{"formula": "As1 Cs2 P1 Ta1", "sg": "#71", "xc": "DFT-PBE", "remark": "doubtful", "average DOS within approximately ±0.2 eV of the Fermi level [states/eV per atom]": 1.144}
{"formula": "Co1 Cu1 Zr2", "sg": "#6", "case": "+0.75% uniaxial strain along [001]", "xc": "SevenNet-l3i5 (machine-learned potential)", "V/N [Å³/atom]": 17.1}
{"formula": "C3 Ge1 Pb4", "sg": "#115", "xc": "revPBE+D3(BJ)", "calculated band-gap energy [eV]": 0.00}
{"formula": "Ga1 Sb1 Se2 Te1", "case": "2D form, +4.5% biaxial strain in its plane", "xc": "PET-MAD-S 1.6 (machine-learned potential)", "remark": "without LO-TO splitting", "highest phonon wavenumber at q = 0 (without LO–TO splitting) [1/cm]": 195}
{"formula": "Sn7Si5", "sg": "P3m1", "case": "-1% biaxial strain in the (0001) plane", "xc": "DFT-PBE", "average DOS within approximately ±0.4 eV of the Fermi level [states/eV per atom]": 0.143, "mean in-plane stress σ_∥ (positive = tensile) [GPa]": -0.988}
{"formula": "In5P4As", "sg": "Imm2", "xc": "PBE0@PBE", "calculated direct band gap [eV]": 1.401}
{"formula": "Sc3InO6", "sg": "R3", "xc": "DFT-PBE", "ρ_calc [g/cm3]": 4.670, "average nearest-neighbor distance ⟨d_NN⟩ [Å]": 2.087, "lattice constant a [Å]": 5.418, "c-axis lattice parameter [Å]": 14.51, "mean distance d_avg of the 6 nearest atoms from the Sc site [Å]": 2.148}
{"formula": "wurtzite ZnS", "case": "started as wurtzite", "xc": "Stillinger-Weber (force field)", "total energy with respect to the R3m structure (form 1) [meV atom⁻¹]": 0.00}
{"formula": "ordered PbS₀.₉Se₀.₁", "sg": "#12", "case": "+4.5% uniaxial strain along [001]", "xc": "DFT (r2SCAN)", "remark": "doubtful: the cell's symmetry or starting geometry may have kept it from a lower structure", "strain energy per atom [meV atom⁻¹]": 10.38, "applied uniaxial stress (σ > 0 for tension) [GPa]": 2.814}
{"formula": "Ga2 Ge2 Te5", "sg": "#164", "xc": "PET-OMat-S (machine-learned potential)", "remark": "doubtful: it includes the strain energy of another functional's geometry", "enthalpy of formation [eV per atom]": -0.13}
{"formula": "C2 Nb1 Sb1", "case": "2D form, +2.4% uniaxial strain in its plane, at right angles to a shortest lattice vector", "xc": "DFT-PBEsol", "harmonic average of the effective mass of holes over crystal directions [m0]": 0.687, "strain energy per atom [meV atom⁻¹]": 5.650, "in-plane uniaxial stress (+ tensile, − compressive) [N/m]": 3.118}
{"formula": "Al4 Te3", "sg": "#166", "xc": "DFT-PBE", "average DOS within approximately ±0.2 eV of the Fermi level [states/eV per atom]": 0.402}
{"formula": "gamma-Li₃PO₄", "xc": "DFT (r2SCAN)", "V/N [Å³/atom]": 9.7, "measured": "volume 9.85 Å³/atom (diffraction)"}
{"formula": "AuPd4In3", "sg": "P-6m2", "xc": "PBE+SOC", "remark": "doubtful", "average DOS within approximately ±0.2 eV of the Fermi level [states/eV per atom]": 0.616}
{"formula": "trigonal Te", "case": "-4.5% uniaxial strain along [1-100], other dimensions held", "xc": "PBE+D3(BJ)", "remark": "without LO-TO splitting", "highest phonon wavenumber at q = 0 (without LO–TO splitting) [1/cm]": 131, "measured": "unstrained Te (P3221): highest zone-centre phonon 142 cm⁻¹ (Raman)"}
{"formula": "ordered W₀.₅Mo₀.₅O₃", "sg": "#63", "case": "Cmcm order with 67% unlike pairs", "xc": "PBE0@PBE", "calculated band-gap energy [eV]": 2.44}